Computed values

When Au1 Cs1 Te1 (Pmma) is measured, the volume is 39.55 Å³/atom (diffraction). r²SCAN+rVV10 predicts that Au1 Cs1 Te1 in Pmma, No. 51 has a cell volume per atom of 39 Å³/atom.
r²SCAN gives Au4 Mg1 Sc3 in R-3m, No. 166 a cell volume per atom of 19 Å³/atom.
r²SCANh predicts that Be2 La2 O5 in C2/c, No. 15 has a cell volume per atom of 11 Å³/atom.
GGA-PBEsol predicts that Hf1 Ni12 Zn3 in Im-3m, No. 229 has a cell volume per atom of 11 Å³/atom.
r²SCAN predicts that Ca2 Ga7 Zn1 in P-4m2, No. 115 has a cell volume per atom of 19 Å³/atom.
HSE06+D3 predicts that Cu2 In2 S5 Zn1 in C222, No. 21 has a cell volume per atom of 20 Å³/atom.
r²SCAN predicts that C1 Hf2 P1 in P63/mmc, No. 194 has a cell volume per atom of 15 Å³/atom.
r²SCAN gives Fe12 Mn17 in I-43m, No. 217 a cell volume per atom of 13 Å³/atom.
r²SCAN gives Pd6 Zn1 Zr1 in P4/mmm, No. 123 a cell volume per atom of 15 Å³/atom.
r²SCAN+U predicts that F1 O4 V2 in Cc, No. 9 has a cell volume per atom of 14 Å³/atom.
r²SCAN gives Mg1 Ru5 Sc6 in Immm, No. 71 a cell volume per atom of 17 Å³/atom.
vdW-DF3-opt2 predicts that Te5 Zr1 in Cmcm, No. 63 has a cell volume per atom of 33 Å³/atom.